## monoclinic F2 Pt1 S6 (C2/m), fixed NiS6F2 cell
HLE16 results
calculated bandgap: 1.61 eV

## orthorhombic Ge1 Hf2 O8 Si1 (C222)
RS-DDH results
calculated bandgap: 6.16 eV

## orthorhombic Br2 Li5 N1 (Immm)
PBEsol results
calculated bandgap: 2.16 eV

## SnPb5Te6 (P-31m)
LAK results
calculated bandgap: 0.25 eV

## orthorhombic palladium germanide PdGe2 (Pnnm)
HISS results
calculated bandgap: 0.00 eV

## MgSiO3 post-perovskite (Cmcm)
HSE06 results
calculated bandgap: 7.04 eV
experiment: MgSiO3 (enstatite, Pbca): band gap = 8.8 eV (300 K, normal-incidence specular reflectance)

## monoclinic Hf-In compound HfIn (P21/m), fixed NbIn cell
rMS-RPBEl results
calculated bandgap: 0.00 eV

## rhombohedral cadmium aluminum indium oxide Cd2Al3InO8 (R-3m)
HSE06 results
calculated bandgap: 3.58 eV

## tetragonal As1 Ca2 K2 Sb1 (P4mm)
HSE06 results
calculated bandgap: 2.20 eV

## rhombohedral aluminum gallium nitride AlGaN2 (R3m), biaxial ε∥ = -0.8%, (0001) plane
HSE06 results
calculated bandgap: 3.96 eV

## tetragonal V-Pd-In compound VPd6In (P4/mmm)
HISS results
calculated bandgap: 0.00 eV

## NbTiSi (I4/mmm)
HSE06 results
calculated bandgap: 0.00 eV

## orthorhombic Sb2Se3 (Pnma), biaxial ε∥ = -2%, (010) plane
sX-LDA results
calculated bandgap: 1.07 eV
experiment: unstrained Sb2Se3 (Pnma): band gap = 1.2 eV (300 K)

## NbVO5 (Pmn21)
HSE06+D3(BJ) results
calculated bandgap: 3.41 eV

## rhombohedral C2 Li1 Lu1 O6 (R-3), uniaxial [0001] strain of +0.8%
rMS-RPBEl results
calculated bandgap: 4.99 eV

## tetragonal As1 Cu1 In2 S2 (I-4m2)
LDA (VWN) results
calculated bandgap: 0.00 eV

## MgCd4O5 (I-4)
HSE06 results
calculated bandgap: 1.63 eV

## InGaN2 (P-4m2), +2% biaxial strain in the (100) plane
r2SCAN results
calculated bandgap: 0.39 eV
experiment: In0.5Ga0.5N (alloy, wurtzite, P63mc): band gap = 1.75 eV (film, 295 K, optical absorption)

## A15 Mo3Pt
r²SCAN-L results
calculated bandgap: 0.00 eV
experiment: band gap = 0 eV (A15, a metal, no gap)

## monoclinic V-Ni compound V4Ni (C2/m), biaxial ε∥ = +1.5%, (001) plane
HSE06 results
calculated bandgap: 0.00 eV

## Ba2AlSi (Amm2)
HSE06 results
calculated bandgap: 0.00 eV

## tetragonal Pd-Pt-Cu compound PdPt5Cu2 (I4/mmm)
LDA results
calculated bandgap: 0.00 eV

## rhombohedral strontium bismuth aluminum oxide SrBi2Al2O7 (R32)
DD-r²SCANH results
calculated bandgap: 5.87 eV

## rhombohedral V-Sn compound VSn (R-3m), fixed SiSn cell
LDA+SOC results
calculated bandgap: 0.00 eV

## cubic Ti-Ru-Al compound TiRuAl2 (Fm-3m), fixed TiAgAl2 cell
HSE06 results
calculated bandgap: 0.00 eV

## trigonal Zr-Cu-Zn-Al compound Zr2Cu4ZnAl (P-3m1), fixed Zr2Ni4ZnAl cell
HSE06 results
calculated bandgap: 0.00 eV

## orthorhombic bismuth molybdenum nitride BiMoN3 (Cmcm), biaxial ε∥ = -2%, (001) plane
PBEsol+DMFT results
calculated bandgap: 0.65 eV

## monoclinic copper mercury indium telluride CuHg2InTe4 (Cm), biaxial ε∥ = +2.4%, (010) plane
r2SCAN results
calculated bandgap: 0.00 eV

## orthorhombic tungsten molybdenum sulfide WMoS4 (Amm2)
TASK results
calculated bandgap: 1.22 eV
experiment: WMoS4 (alloy, P63/mmc): band gap = 1.4 eV (photoluminescence at ambient conditions)

## tetragonal Ag-Ni-Sn compound Ag2NiSn (P4/mmm)
r2SCAN results
calculated bandgap: 0.00 eV

## cubic Ti-V compound TiV (Pm-3m)
HSE06 results
remark: not the ground state; doubtful
calculated bandgap: 0.00 eV

## C15 TaV2 (Fd-3m)
AM05 results
calculated bandgap: 0.00 eV
experiment: band gap = 0 eV (C-15, a metal, no gap)